monoclinic Nb4As3P (C2) was studied in LDA, where its volume equals 16.4 Å³/atom.
Within r²SCAN+rVV10, RuIr2Cu (P4/mmm) is found to have a volume of 13.4 Å³/atom.
Within r²SCAN+SOC, YSc2In3S6 (C2/m) is found to have a volume of 23.7 Å³/atom.
tetragonal cesium tin tribromide (I4/mcm) was studied in r2SCAN, where its volume equals 39.2 Å³/atom.
tetragonal Fe2LaGe2 (I4/mmm) was studied in PBEsol, where its volume equals 16.7 Å³/atom.
Within LDA, cubic Co4AgNb (F-43m) is found to have a volume of 11.8 Å³/atom.
Within r2SCAN, rhombohedral CuGePAs (R3m) is found to have a volume of 19.9 Å³/atom.
Within r2SCAN, BaGa2Te4 (Cccm) is found to have a volume of 36.1 Å³/atom.
Within HSE06, orthorhombic NiCoB2 (Amm2) is found to have a volume of 7.6 Å³/atom.
Ag2Pd2Al3 (Imm2) was studied in HISS (remark: doubtful: it relaxed to a cell whose proportions differ from the given one's by over 8%), where its volume equals 15.5 Å³/atom.
tetragonal Ni2HfSi2 (I4/mmm) was studied in MACE-MPA-0 (machine-learned potential), where its volume equals 13.6 Å³/atom.
Within EAM (force field), tetragonal Cu2PdFe (P4mm) (uniaxial strain ε = +1% along [100]) is found to have a volume of 12.8 Å³/atom.
Measurements on unstrained Sc2Si2O7 (C2/m) find a volume of 11.47 Å³/atom (diffraction). Within r2SCAN, thortveitite (scandium disilicate) (C2/m) (+1.2% biaxial strain parallel to (001)) is found to have a volume of 11.6 Å³/atom.
ε-indium monoselenide was studied in r²SCAN+D3(BJ), where its volume equals 29.6 Å³/atom.
Within optB88-vdW, Al2Ga2Sb3P (Cmm2) is found to have a volume of 27.7 Å³/atom.
Within SevenNet-l3i5 (machine-learned potential), rhombohedral InCd2N (R-3m) is found to have a volume of 19.7 Å³/atom.
In4SiGe3O14 (R-3m) was studied in PBEsol, where its volume equals 10.3 Å³/atom.
half-Heusler SnIrTa was studied in r2SCAN, where its volume equals 19.8 Å³/atom.
When SrC2 (C2/c) is measured, the volume is 19.25 Å³/atom (diffraction). monoclinic strontium dicarbide was studied in SevenNet-0 (machine-learned potential), where its volume equals 19.5 Å³/atom.
tetragonal CdMgSi2As4 (I-4) was studied in mBEEF, where its volume equals 23.6 Å³/atom.
rhombohedral AlZnScO4 (R3m) was studied in PBEsol, where its volume equals 10.8 Å³/atom.
monoclinic Bi3Sr6I2Br (C2/m) was studied in PBEsol, where its volume equals 38.4 Å³/atom.
cubic SnGaCu (F-43m) was studied in vdW-DF3-opt1, where its volume equals 19.0 Å³/atom.
rhombohedral Hg5S4Se (R3m) was studied in PBEsol, where its volume equals 26.0 Å³/atom.